crystal & symmetry & case & method & remark & average volume per atom [A^3/atom] & expt. \\
\hline
hexagonal CuInLa$_{2}$Si$_{2}$ & #187 & - & HSEsol+SOC & - & 22.9 & - \\
tetragonal AlRh$_{3}$ & #127 & - & SevenNet-l3i5 (machine-learned potential) & - & 14.1 & - \\
θ-MnN & I4/mmm & +2.4% biaxial strain in the (001) plane & r2SCAN meta-GGA & - & 9.5 & - \\
L12 trinickel silicide & - & ε_[110] = +1%, uniaxial & r2SCAN meta-GGA & - & 10.4 & - \\
monoclinic lead zirconate & #11 & 12 GPa & DFT (PBEsol) & - & 12.5 & PbZrO3 (Pbam) at ambient pressure: volume = 14.27 Å³/atom (100 K, diffraction) \\
rhombohedral Sr$_{2}$AsCl & #166 & - & r2SCAN+SOC & - & 31.3 & - \\
rhombohedral AlIn$_{3}$P$_{4}$ & #160 & - & MS-PBEl & - & 24.8 & - \\
SrLi2GeS2Se2 & C2 & - & DFT (PBEsol) & - & 21.9 & - \\
Cs2KLa3TeSe5 & Cm & - & DFT (PBEsol) & - & 35.1 & - \\
Ba2AuIn3 & Cm & at 8 GPa & MS0 & - & 26.0 & - \\
tetragonal AlGaLi$_{2}$Se$_{4}$ & #121 & - & DFT (PBEsol) & - & 22.6 & - \\
cubic lithium tungstate & #227 & - & PET-MAD-S 1.6 (machine-learned potential) & - & 10.7 & Li2WO4 (C2/c): volume = 10.36 Å³/atom (diffraction) \\
rhombohedral CeOHI & #166 & - & HSE06+D3(BJ) & - & 17.2 & - \\
rock-salt MgSe & Fm-3m & -2% uniaxial strain along [111] & PBEsol+D3 & - & 19.6 & - \\
tetragonal ZrTiSb & #107 & - & r2SCAN meta-GGA & - & 20.4 & - \\
tetragonal AgSb$_{3}$ & #123 & - & HSE06 hybrid DFT & doubtful: it relaxed to a cell whose proportions differ from the given one's by over 8% & 24.9 & - \\